DFT results

When ordered GeS₀.₅Se₁.₅ (C2) is calculated with PBE, the lattice constant a is 11.10 Å, the lattice constant b is 6.066 Å, the lattice constant c is 5.943 Å, the density is 4.012 g/cm³, the mean distance to the nearest neighbour is 2.330 Å and the β of the conventional cell is 121.0 °.
When Be (Im-3m) is measured, a = 2.55 Å (cubic, high-temperature phase, above 1250 C) and the density is 1.806 g/cm³ (bcc, 1523 K). We ran r²SCAN on Be (Im3̄m) and found that its lattice constant a is 2.502 Å, its density is 1.912 g/cm³, its mean distance to the nearest neighbour is 2.166 Å and its shortest distance from Be to another atom is 2.166 Å.
In experiments on GaLiO2 (beta, orthorhombic, Pna21), a = 5.406, b = 6.38, c = 5.013 Å (Pna2_1 setting, X-ray powder diffraction, on the paper's own axes). In experiments on unstrained GaLiO2 (orthorhombic, class 2mm, Pna21), the density is 4.19 g/cm³. We ran PBEsol on β-GaLiO₂ (-1.5% uniaxial deformation along [010]) and found that its lattice constant a is 5.429 Å, its lattice constant b is 6.274 Å, its lattice constant c is 5.033 Å, its density is 4.210 g/cm³, its mean distance to the nearest neighbour is 1.875 Å and its shortest distance from O to its first shell of neighbours is 1.849 Å.
Experiment gives Cl3Zr (phase not stated) a density of 3.05 g/cm³. We ran PBE+D3(BJ) on Cl₃Zr (P3̄1m) and found that its lattice constant a is 6.069 Å, its lattice constant c is 6.045 Å, its density is 3.403 g/cm³ and its mean distance to the nearest neighbour is 2.536 Å.
Measurements on F6KRb2V (Fm-3m) find a = 8.855 Å and a density of 3.59 g/cm³ (elpasolite, powder). When cubic elpasolite F₆KRb₂V is calculated with PBEsol, the lattice constant a is 8.845 Å, the density is 3.600 g/cm³, the mean distance to the nearest neighbour is 2.231 Å, the shortest distance from Rb to its first shell of neighbours is 3.139 Å and the longest distance from Rb to its first shell of neighbours is 3.139 Å.
When Ta3Co5Si2 (P4/mbm) is calculated with PBE, the lattice constant a is 8.684 Å and the lattice constant c is 3.445 Å.
Measurements on NiSi (orthorhombic Pnma) find a = 5.186, b = 3.331 Å (Pnma setting, powder XRD, on the paper's own axes). Measurements on unstrained NiSi (B31 (MnP type), Pnma) find a density of 5.86 g/cm³. When orthorhombic NiSi (Pnma) (+1.6% biaxial strain parallel to (001)) is calculated with PBEsol, the lattice constant a is 5.171 Å, the lattice constant b is 3.433 Å, the lattice constant c is 5.423 Å, the density is 5.988 g/cm³, the mean distance to the nearest neighbour is 2.279 Å and the shortest distance from Si to its first shell of neighbours is 2.279 Å.
When CuAu-ordered In₀.₅Ga₀.₅Sb (P4̄m2) is calculated with PBEsol, the lattice constant a is 4.462 Å, the lattice constant c is 6.318 Å, the density is 5.649 g/cm³ and the mean distance to the nearest neighbour is 2.704 Å.
When GeHfO₃ (Pm3̄m) (P = 3 GPa) is calculated with PBEsol, the lattice constant a is 4.032 Å, the density is 7.577 g/cm³, the mean distance to the nearest neighbour is 2.183 Å and the mean distance from the Ge site to its 12 nearest neighbours is 2.851 Å.
We ran PBE on Ge₄PbSi₃ (Amm2) and found that its lattice constant a is 4.063 Å, its lattice constant b is 8.236 Å, its lattice constant c is 11.67 Å, its density is 4.949 g/cm³, its mean distance to the nearest neighbour is 2.462 Å and its shortest distance from Si to its first shell of neighbours is 2.395 Å.
When TiTaW2 (P4/mmm) is calculated with PBEsol, the lattice constant a is 4.499 Å, the lattice constant c is 3.176 Å, the density is 15.41 g/cm³ and the mean distance to the nearest neighbour is 2.753 Å.
Experiment gives Nb (Im-3m) a = 3.301 Å (bcc, 298 K) and a density of 8.57 g/cm³ (bc cubic, 293 K). When Nb (Im-3m) is calculated with PBEsol, the lattice constant a is 3.267 Å, the density is 8.850 g/cm³ and the mean distance to the nearest neighbour is 2.829 Å.
We ran PBE+U on GdNbV₄ (P3̄m1) and found that its lattice constant a is 5.163 Å and its lattice constant c is 8.812 Å.
Experimentally, unstrained B2Y (AlB2 type, P6/mmm) has a = 3.304, c = 3.846 Å and a density of 5.07 g/cm³ (X-ray density). When AlB2-type B₂Y (+1% biaxial strain parallel to (0001)) is calculated with PBE, the lattice constant a is 3.329 Å, the lattice constant c is 3.838 Å, the density is 4.984 g/cm³, the mean distance to the nearest neighbour is 2.187 Å, the shortest distance from B to its first shell of neighbours is 1.922 Å and the longest distance from B to its first shell of neighbours is 1.922 Å.
We ran PBE on KLaSn2O6 (P4/mmm) and found that its lattice constant a is 4.095 Å, its lattice constant c is 8.260 Å, its density is 6.132 g/cm³, its mean distance to the nearest neighbour is 2.209 Å, its shortest distance from O to its first shell of neighbours is 2.033 Å and its longest distance from O to its first shell of neighbours is 2.097 Å.
We ran PBE on CGe₄Si₃Sn₂ (P3m1) (P = 4 GPa) and found that its lattice constant a is 3.870 Å, its lattice constant c is 16.37 Å, its density is 4.882 g/cm³, its mean distance to the nearest neighbour is 2.324 Å, its shortest distance from Sn to its first shell of neighbours is 2.535 Å and its longest distance from Sn to its first shell of neighbours is 2.614 Å.